First-principles data

According to DFT (PBEsol), HfMoZr4N6 (Pm) (+1.2% uniaxial strain along [001]) has a density of electronic states g(E) within roughly 0.4 eV on either side of the Fermi level of 0.335 states/eV per atom, a total energy per atom referenced to zero strain of 1.632 meV/atom and a uniaxial stress (+ tensile, − compressive) of 3.794 GPa.
According to hybrid DFT (HSE06), BaMg₂P₂O₈ (#147) (-1% biaxial strain parallel to (0001)) has a theoretical electronic band gap of 6.74 eV.
According to DFT-LDA, cubic double perovskite lead scandium niobate has a theoretical minimum direct band gap of 2.486 eV. When Pb2ScNbO6 (alloy, Pm-3m) is measured, the band gap is 3.2 eV (optical absorption edge).
According to r2SCANh, C₁₈H₁₀Cl₂O₂S₂ (#2) (pressure: 0.5 GPa) has a theoretical electronic band gap of 1.97 eV. When C18H10Cl2O2S2 (P-1) at ambient pressure is measured, the optical gap is 2.08 eV (295 K, optical spectroscopy).
According to rMS-RPBEl, Sr3RuFe2O9 (P4/mmm) has a theoretical electronic band gap of 0.00 eV.
At the DFT (PBEsol) level, Eu₂MgZnAl₆ (#21) ((100)-plane biaxial strain: +3%, cell clamped out of plane) (remark: doubtful) shows a density of electronic states g(E) within roughly 0.2 eV on either side of the Fermi level of 0.828 states/eV per atom.
According to PET-MAD-S 1.6 (machine-learned potential), Sc3VC2P2 (P-3m1) has a stiffness matrix element C44 of 118.2 GPa, a Hill-averaged Poisson ratio of 0.252, a longitudinal acoustic velocity (polycrystalline average) of 7.971 km s⁻¹, a transverse sound velocity vt of the polycrystalline aggregate of 4.590 km s⁻¹ and a ΘD (elastic) of 625.9 K.
According to MACE-MPA-0 (machine-learned potential), La₂Pt₈NiPd (#191) has a volume per atom of 18.6 Å³/atom.
According to MS-B86bl, iridium monosilicide (#59) (constrained to the NiSi lattice) has a density of electronic states g(E) within roughly 0.2 eV on either side of the Fermi level of 0.738 states/eV per atom and a mean carrier speed at the Fermi energy of 3.574 10⁵ m/s.
According to hybrid DFT (HSE06), MgLaNi₂As₂ (#164) has a theoretical electronic band gap of 0.00 eV.
According to DFT (r2SCAN), CsRbIrCl₄Br₂ (#119) (+1.2% biaxial strain parallel to (001)) has a volume per atom of 30.5 Å³/atom.
According to DFT (PBEsol), Nb6Ni3Pt (Amm2) (at 8 GPa) has a volume per atom of 14.5 Å³/atom.
According to DFT (PBEsol), MgZr₂Mo (#123) has a volume per atom of 19.9 Å³/atom.
According to DFT-LDA, Na₂ZnSiS₄ (#7) has an electron effective mass of 0.29 m₀.
According to BEEF-vdW, Cs₂IrCl₄IBr (#107) has a density of electronic states g(E) within roughly 0.2 eV on either side of the Fermi level of 0.806 states/eV per atom, a spin polarization ratio near the Fermi energy of -76.15 % and a highest spin magnetic moment among all atomic sites of 0.559 μB.
According to MACE-MPA-0+D3(BJ) (machine-learned potential), Ga2Al2BAs5 (P1) (P1 order with 63% unlike pairs) has a volume per atom of 20.9 Å³/atom.
At the DFT (PBEsol) level, Ca₂OsBiO₆ (#148) (-2% biaxial strain parallel to (0001)) shows a volume per atom of 13.4 Å³/atom.
At the PET-OMAD-S (machine-learned potential) level, Pb4SnS4Te (I4mm) (remark: without LO-TO splitting) shows a highest Γ-point phonon frequency of 236 cm-1.
At the hybrid DFT (HSE06) level, Sn₆Se₅ (#12) (constrained to the Pb₆Se₅ lattice) shows a density of electronic states g(E) within roughly 0.4 eV on either side of the Fermi level of 0.310 states/eV per atom.
According to DFT (r2SCAN), HfNb₂Si₃Ge₃ (#5) has a theoretical electronic band gap of 0.00 eV.
According to DFT (PBEsol), IrRuO₃ (#221) (remark: doubtful: two programs disagree under PBEsol) has a net magnetization of 0.33 Bohr magnetons per atom.
According to PET-OMat-S (machine-learned potential), InGa₄As₃Sb₂ (#160) has a K0 of 50 GPa.
At the vdW-DF2 level, PbNb2O6 (Pmma) (remark: doubtful: it includes the strain energy of another functional's geometry) shows a formation energy of -2.67 eV atom⁻¹.
According to hybrid DFT (HSE06), Cd₂Pd₆B (#225) has a theoretical electronic band gap of 0.00 eV.
At the DFT (r2SCAN) level, Mg₂MoO₅ (#63) (pressure: 5 GPa) shows an electron effective mass of 1.34 m₀.
According to MACE-MPA-0 (machine-learned potential), Pb₂BiNbO₆ (#12) (remark: without LO-TO splitting) has a highest Γ-point phonon frequency of 676 cm-1.
According to evGW0@r2SCAN, KAg₃ZnC₆N₆ (#149) (constrained to the KAg₃CdC₆N₆ lattice) has a theoretical minimum direct band gap of 5.487 eV.
At the DFT (PBEsol) level, EuIn₂ (#74) (remark: doubtful) shows a density of electronic states g(E) within roughly 0.4 eV on either side of the Fermi level of 2.120 states/eV per atom.
At the PBEsol+U+SOC level, GdLiS₂ (#166) shows a net magnetization of 1.74 Bohr magnetons per atom.
According to GW (G₀W₀@HSE06), MgIn₂Se₂Te₂ (#5) ((001)-plane biaxial strain: -3.6%, cell clamped out of plane) has a theoretical minimum direct band gap of 2.225 eV.
According to DFT (r2SCAN), Mo₅Ni₄ (#139) (+2% strain applied along the [110] axis) has a theoretical electronic band gap of 0.00 eV.
According to DFT (r2SCAN), gray tin (tin) (+4.5% shear deformation between [001] and [110]) has a mean nearest-neighbour (NN) spacing of 2.825 Å, a minimum first-shell coordination distance d_min of Sn of 2.825 Å and a longest center-to-vertex distance in the Sn coordination polyhedron of 2.867 Å.